At the TASK level, tetragonal Ba2FeMoO6 (P4/mmm, #123) shows a total magnetic moment per atom of 0.52 μ_B/atom. When Ba2FeMoO6 (Fm-3m) is measured, the saturation moment per atom is 0.372 μB (polycrystal, 10 K, SQUID magnetometry).

At the DFT-LDA level, tetragonal Li4IrO4 (I4/m, #87) (remark: not the ground state) shows a total magnetic moment per atom of 0.30 μ_B/atom.

At the r2SCAN meta-GGA level, orthorhombic TaCo2Pd (Pmmn, #59) shows a total magnetic moment per atom of 0.50 μ_B/atom.

According to r2SCAN meta-GGA, tetragonal MnFeNi4Ga2 (P4/mmm, #123) has a total magnetic moment per atom of 1.11 μ_B/atom.

According to DFT (PBEsol), KNdO2 (R-3m) (+1.5% biaxial strain in the (10-10) plane, other dimensions held) has a total magnetic moment per atom of 0.75 μ_B/atom.

According to TASK, tetragonal Rb3NiO2 (P42/mnm, #136) has a total magnetic moment per atom of 0.17 μ_B/atom.

At the HSE06 hybrid DFT level, monoclinic FeIr4 (C2/m, #12) ((001) biaxial strain, ε = -1%) shows a total magnetic moment per atom of 0.00 μ_B/atom.

At the r2SCAN meta-GGA level, orthorhombic Ni2Co7 (Immm, #71) (keeping the Ni2Cu7 lattice) shows a total magnetic moment per atom of 1.61 μ_B/atom.

At the DFT (PBEsol) level, tetragonal Ti2FeIr (P4/mmm, #123) shows a total magnetic moment per atom of 0.16 μ_B/atom.

According to r2SCAN meta-GGA, MnFeCo3Ni2Pd (P-1) has a total magnetic moment per atom of 1.74 μ_B/atom.

According to DFT-LDA, monoclinic Y2CoIr2Pd (C2/m, #12) (remark: not the ground state) has a total magnetic moment per atom of 0.24 μ_B/atom.

At the HSE06 hybrid DFT level, V3S2Te4 (P3m1) (spins ferromagnetic) shows a total magnetic moment per atom of 0.37 μ_B/atom.

According to PBEsol+U, orthorhombic HMnOCl (Cmc21, #36) has a total magnetic moment per atom of 0.00 μ_B/atom.

According to AM05+SOC, tetragonal MnNi2As (P4/mmm, #123) ((001) biaxial strain, ε = -1.6%) has a total magnetic moment per atom of 0.00 μ_B/atom.

According to PBEsol+SOC, tetragonal CrMn2AuN (P4/mmm, #123) has a total magnetic moment per atom of 1.49 μ_B/atom.

According to r2SCAN+rVV10, orthorhombic Ni4In (Imma, #74) has a total magnetic moment per atom of 0.30 μ_B/atom.

According to PBE+U, orthorhombic Ba2FeGaO5 (Ima2, #46) has a total magnetic moment per atom of 0.00 μ_B/atom.

According to HSE06 hybrid DFT, rhombohedral Sr2OsBiO6 (R-3, #148) (keeping the Ba2OsBiO6 lattice) has a total magnetic moment per atom of 0.30 μ_B/atom.

At the DFT (PBEsol) level, orthorhombic SmYCo (Immm, #71) ((100) biaxial strain, ε = +1%) (remark: doubtful) shows a total magnetic moment per atom of 1.99 μ_B/atom.

According to PBEsol+SOC, USb (Fm-3m) has a total magnetic moment per atom of 1.07 μ_B/atom.

At the DFT (PBEsol) level, tetragonal MnPt7 (I4/mmm, #139) (keeping the TiPt7 lattice) shows a total magnetic moment per atom of 0.58 μ_B/atom.

According to r2SCAN+rVV10, tetragonal MnFe3Ni12 (P4/mmm, #123) has a total magnetic moment per atom of 1.35 μ_B/atom.

According to HSE06 hybrid DFT, rhombohedral Mg2GdPt9 (R-3m, #166) (keeping the Mg2GdNi9 lattice) (remark: doubtful) has a total magnetic moment per atom of 0.57 μ_B/atom.

At the r2SCAN meta-GGA level, orthorhombic Fe2Pd3Pt2Ni (Amm2, #38) (keeping the Fe2Co3Pt2Ni lattice) shows a total magnetic moment per atom of 1.01 μ_B/atom.